CsInSb in #12 by r2SCAN+rVV10 → mean atomic volume 37 Å^3/atom
Ag$_{3}$(PO$_{4}$)$_{2}$ in #2 by r²SCAN → mean atomic volume 13 Å^3/atom
ThV$_{2}$O$_{6}$(SeO$_{3}$) in #57 by r²SCAN → mean atomic volume 14 Å^3/atom [lab value: volume = 13.62 Å³/atom (100 K, diffraction)]
ScMnNiGe$_{2}$ in #119 by r²SCAN → mean atomic volume 16 Å^3/atom
C$_{16}$H$_{18}$Cu$_{3}$N$_{2}$O$_{18}$P$_{4}$ in #2 by r2SCAN+rVV10 → mean atomic volume 10 Å^3/atom [lab value: volume = 10.15 Å³/atom (295 K, diffraction)]
La$_{3}$MgCo in #12 by r²SCAN → mean atomic volume 30 Å^3/atom
Rb$_{2}$KInCl$_{6}$ in #14 by r2SCAN+rVV10 → mean atomic volume 30 Å^3/atom
Ce$_{2}$ONSe in #156 by r²SCAN → mean atomic volume 19 Å^3/atom
NbNi$_{2}$Ir in #63 by r²SCAN → mean atomic volume 13 Å^3/atom
KAuI$_{2}$Br in #139 by r2SCAN+rVV10 → mean atomic volume 37 Å^3/atom
Tl$_{2}$MnUTe$_{4}$ in #10 by r2SCAN+rVV10 → mean atomic volume 32 Å^3/atom
C$_{7}$H$_{16}$N$_{2}$O in #18 by r2SCAN+rVV10 → mean atomic volume 8 Å^3/atom
Tm$_{5}$Ge$_{3}$C in #193 by r²SCAN → mean atomic volume 21 Å^3/atom
half-Heusler YAuSn in #216 by r²SCAN → mean atomic volume 25 Å^3/atom [lab value: YAuSn (P63mc): volume = 22.87 Å³/atom (diffraction)]
FrPdTe in #12 by r2SCAN+rVV10 → mean atomic volume 37 Å^3/atom
C$_{5}$H$_{8}$N$_{10}$ in #4 by r2SCAN+rVV10 → mean atomic volume 10 Å^3/atom [lab value: volume = 10.50 Å³/atom (200 K, diffraction)]
Mg$_{2}$Ni$_{5}$GeB$_{2}$ in #127 by r²SCAN → mean atomic volume 11 Å^3/atom
RbNa$_{2}$VCl$_{6}$ in #146 by r2SCAN+U+rVV10 → mean atomic volume 26 Å^3/atom
LaCoGa$_{2}$ in #63 by r²SCAN → mean atomic volume 19 Å^3/atom
Ni$_{3}$Al$_{2}$ in #43 by r²SCAN → mean atomic volume 12 Å^3/atom
Sc$_{5}$Pd$_{4}$Zn in #123 by r²SCAN → mean atomic volume 18 Å^3/atom
Li$_{2}$PaS$_{3}$ in #12 by r²SCAN → mean atomic volume 21 Å^3/atom
Mg$_{4}$PdSn$_{2}$ in #65 by r²SCAN → mean atomic volume 22 Å^3/atom
Ti$_{2}$Ru$_{3}$Ge in #65 by r²SCAN → mean atomic volume 14 Å^3/atom